{"compound": "MgBe₅SiC₄", "space_group": "P4̄2m, No. 111", "method": "DFT (r2SCAN)", "mean atomic volume [Å^3/atom]": 8.4}
{"compound": "BaMnTc2O6", "space_group": "Pmc21", "method": "r²SCAN+U", "mean atomic volume [Å^3/atom]": 12.1}
{"compound": "SrFe2S4", "space_group": "I4/m", "method": "DFT (r2SCAN)", "mean atomic volume [Å^3/atom]": 22.4}
{"compound": "GdPt₆Tl", "space_group": "Fm3̄m, No. 225", "method": "DFT (r2SCAN)", "mean atomic volume [Å^3/atom]": 17.1}
{"compound": "K2CrTe2", "space_group": "C2/m", "method": "DFT (r2SCAN)", "mean atomic volume [Å^3/atom]": 36.5}
{"compound": "HfTiO₄", "space_group": "I4₁/a, No. 88", "method": "DFT (r2SCAN)", "mean atomic volume [Å^3/atom]": 10.6}
{"compound": "Na₂Mo₃Te₃O₁₆", "space_group": "C2, No. 5", "method": "r²SCANh", "mean atomic volume [Å^3/atom]": 14.0, "expt.": "volume 13.95 Å³/atom (153 K, diffraction)"}
{"compound": "OsBeB₃", "space_group": "R3m, No. 160", "method": "DFT (r2SCAN)", "mean atomic volume [Å^3/atom]": 8.5}